Ta5Mo4Co, slab model of the (110) surface, about 9 Å thick
functional: PBEsol
lattice constant a: 4.500 Å
lattice constant b: 15.66 Å
average nearest-neighbor distance ⟨d_NN⟩: 2.644 Å
thickness excluding van der Waals radii: 6.754 Å

CoMnS3 (P21/m)
functional: PBEsol
lattice constant a: 5.833 Å
lattice constant b: 3.264 Å
unit-cell parameter c: 7.787 Å
ρ: 4.852 g cm⁻³
average nearest-neighbor distance ⟨d_NN⟩: 2.225 Å
angle β between the conventional lattice vectors a and c: 104.1 °

VPt3S4Se4, substitutional Fe impurity at the Pt site (next to 3 S and 3 Se) in a sheet, 1 in 9
functional: r2SCAN
lattice constant a: 3.527 Å
lattice constant b: 12.13 Å
thickness excluding van der Waals radii: 3.156 Å
average distance from the impurity site to the 6 nearest atoms: 2.363 Å
relative change in area per atom: -1.103 %

Hf4TaSe5Te5 (P3m1)
functional: r2SCAN+D3(BJ)
lattice constant a: 3.806 Å
unit-cell parameter c: 32.61 Å

La2SnGe2 (P4/mbm)
functional: r2SCAN
lattice constant a: 7.674 Å
unit-cell parameter c: 4.494 Å
ρ: 6.799 g cm⁻³
average nearest-neighbor distance ⟨d_NN⟩: 2.883 Å
average distance from Sn to its 4 nearest neighbors: 3.075 Å

Ag2CuAsO4 (P1)
functional: r2SCAN
lattice constant a: 4.998 Å
lattice constant b: 5.059 Å
unit-cell parameter c: 5.293 Å

Ge3Bi2S6 (Cm), substitutional Cl impurity at the S site (site 3 of 6), 1 in 18
functional: r2SCAN+rVV10
lattice constant a: 6.534 Å
lattice constant b: 3.769 Å
unit-cell parameter c: 21.03 Å
average distance from the impurity site to the 3 nearest atoms: 2.862 Å
per-atom volume change ΔV/V_0: 1.874 %

ZrO2 (P4/nbm)
functional: HSE06
lattice constant a: 5.109 Å
unit-cell parameter c: 5.075 Å
ρ: 6.178 g cm⁻³
average nearest-neighbor distance ⟨d_NN⟩: 2.076 Å
average distance from Zr to its 4 nearest neighbors: 2.127 Å
lab value: ZrO2 (phase not stated): density 6 g/cm³ (commercial gauge block ceramic)

WO3 (P4/nmm), substitutional Hf impurity at the W site, 25% Hf
functional: r2SCAN
lattice constant a: 5.420 Å
unit-cell parameter c: 3.988 Å
average distance from the impurity site to the 5 nearest atoms: 2.038 Å

Ti2TaNbCo12 (P4/mmm)
functional: PBEsol
lattice constant a: 7.118 Å
unit-cell parameter c: 3.556 Å

rhombohedral YOCl
functional: r2SCAN+D3(BJ)
lattice constant a: 3.784 Å
unit-cell parameter c: 27.92 Å
lab value: a = 3.776, c = 27.95 Å

wurtzite GaAs (P63mc), Mo substituting for Ga, 1 in 18
functional: r2SCAN
lattice constant a: 4.000 Å
unit-cell parameter c: 6.598 Å
average distance from the impurity site to the 4 nearest atoms: 2.450 Å
per-atom volume change ΔV/V_0: 0.505 %

NbS (P-3m1)
functional: r2SCAN
lattice constant a: 3.294 Å
unit-cell parameter c: 6.632 Å

TiPdSi (Pnma), substitutional Mg impurity at the Ti site, 1 in 8
functional: r2SCAN
lattice constant a: 6.331 Å
lattice constant b: 3.801 Å
unit-cell parameter c: 7.414 Å
average distance from the impurity site to the 15 nearest atoms: 2.972 Å
per-atom volume change ΔV/V_0: 0.932 %

Sb4STe5 (Pm), substitutional Bi impurity at the Te site (site 5 of 5), 20% Bi
functional: r2SCAN+D3(BJ)
lattice constant a: 7.488 Å
lattice constant b: 4.202 Å
unit-cell parameter c: 10.06 Å
average distance from the impurity site to the 6 nearest atoms: 3.132 Å
per-atom volume change ΔV/V_0: -3.044 %

Ba2SrS3 (P-3m1), substitutional La impurity at the Ba site, 1 in 18
functional: r2SCAN
lattice constant a: 4.433 Å
unit-cell parameter c: 10.88 Å
average distance from the impurity site to the 6 nearest atoms: 2.982 Å
per-atom volume change ΔV/V_0: -1.143 %

Sr2Pd4ZnP3 (C222), substitutional Li impurity at the Pd site (site 1 of 3), 1 in 12
functional: r2SCAN
lattice constant a: 6.027 Å
lattice constant b: 6.032 Å
unit-cell parameter c: 10.04 Å
average distance from the impurity site to the 4 nearest atoms: 2.575 Å
per-atom volume change ΔV/V_0: 0.146 %

Ca3Ir4Sn4 (I-42m), substitutional Sb impurity at the Sn site, 1 in 12
functional: PBEsol
lattice constant a: 7.970 Å
unit-cell parameter c: 7.964 Å
average distance from the impurity site to the 4 nearest atoms: 2.585 Å
per-atom volume change ΔV/V_0: -0.068 %

WIrCo2 (Ama2), Mn substituting for Co (next to 6 Co, 2 Ir and 4 W), 1 in 16
functional: PBEsol
lattice constant a: 4.185 Å
lattice constant b: 9.104 Å
unit-cell parameter c: 5.200 Å
average distance from the impurity site to the 12 nearest atoms: 2.583 Å
per-atom volume change ΔV/V_0: 0.040 %

RbAu3Si (R3m)
functional: PBEsol
lattice constant a: 6.783 Å
unit-cell parameter c: 8.542 Å
ρ: 10.31 g cm⁻³
average nearest-neighbor distance ⟨d_NN⟩: 2.618 Å
minimum atomic pair distance r_min: 2.420 Å

SrMg2PtGe (I4mm), substitutional Ag impurity at the Mg site, 1 in 10
functional: r2SCAN
lattice constant a: 4.441 Å
unit-cell parameter c: 11.32 Å
average distance from the impurity site to the 8 nearest atoms: 2.939 Å
per-atom volume change ΔV/V_0: -0.642 %

Po (R-3m)
functional: PBEsol
lattice constant a: 4.773 Å
unit-cell parameter c: 5.414 Å
lab value: a = 5.093, c = 4.927 Å (β (A10))

YGa4 (Imma)
functional: r2SCAN
lattice constant a: 4.440 Å
lattice constant b: 6.275 Å
unit-cell parameter c: 13.43 Å
ρ: 6.531 g cm⁻³
average nearest-neighbor distance ⟨d_NN⟩: 2.749 Å
minimum atomic pair distance r_min: 2.612 Å

ZrPtIn5 (P4/mmm), substitutional Al impurity at the In site (11-fold site), 1 in 20
functional: r2SCAN
lattice constant a: 4.613 Å
unit-cell parameter c: 7.231 Å
average distance from the impurity site to the 11 nearest atoms: 3.036 Å
per-atom volume change ΔV/V_0: -0.982 %

ScCuSe2 (P3m1), substitutional Pb impurity at the Cu site, 1 in 9
functional: r2SCAN
lattice constant a: 3.930 Å
unit-cell parameter c: 6.512 Å
average distance from the impurity site to the 4 nearest atoms: 2.797 Å
per-atom volume change ΔV/V_0: 4.136 %

Sc2Te3 (P-1)
functional: r2SCAN
lattice constant a: 4.144 Å
lattice constant b: 7.263 Å
unit-cell parameter c: 10.46 Å

Nb4GaC2P (P-6m2)
functional: r2SCAN
lattice constant a: 3.239 Å
unit-cell parameter c: 12.41 Å
ρ: 7.311 g cm⁻³
average nearest-neighbor distance ⟨d_NN⟩: 2.323 Å
minimum atomic pair distance r_min: 2.183 Å

Sn3Si3CGe5 (Cm), substitutional As impurity at the Ge site (site 1 of 5), 1 in 15
functional: r2SCAN
lattice constant a: 13.19 Å
lattice constant b: 4.015 Å
unit-cell parameter c: 11.29 Å
average distance from the impurity site to the 4 nearest atoms: 2.570 Å
per-atom volume change ΔV/V_0: 0.184 %

CoPt3 (P-6m2), substitutional Fe impurity at the Co site, 1 in 9
functional: PBEsol
lattice constant a: 2.713 Å
unit-cell parameter c: 8.907 Å
average distance from the impurity site to the 12 nearest atoms: 2.661 Å
per-atom volume change ΔV/V_0: 0.149 %

orthorhombic ZnSiN2 (Pna21), As substituting for N (site 2 of 2), 1 in 16
functional: r2SCAN
lattice constant a: 5.364 Å
lattice constant b: 6.354 Å
unit-cell parameter c: 5.085 Å
average distance from the impurity site to the 2 nearest atoms: 2.190 Å
per-atom volume change ΔV/V_0: 5.414 %

PtSeTe (C2/m), substitutional Sb impurity at the Se site (site 2 of 2), 1 in 12
functional: r2SCAN+D3(BJ)
lattice constant a: 12.42 Å
lattice constant b: 3.913 Å
unit-cell parameter c: 12.39 Å
average distance from the impurity site to the 3 nearest atoms: 2.671 Å
per-atom volume change ΔV/V_0: 0.083 %

CuZnOS (P3m1)
functional: PBEsol
lattice constant a: 3.317 Å
unit-cell parameter c: 5.943 Å
ρ: 5.189 g cm⁻³
average nearest-neighbor distance ⟨d_NN⟩: 2.034 Å
minimum atomic pair distance r_min: 1.977 Å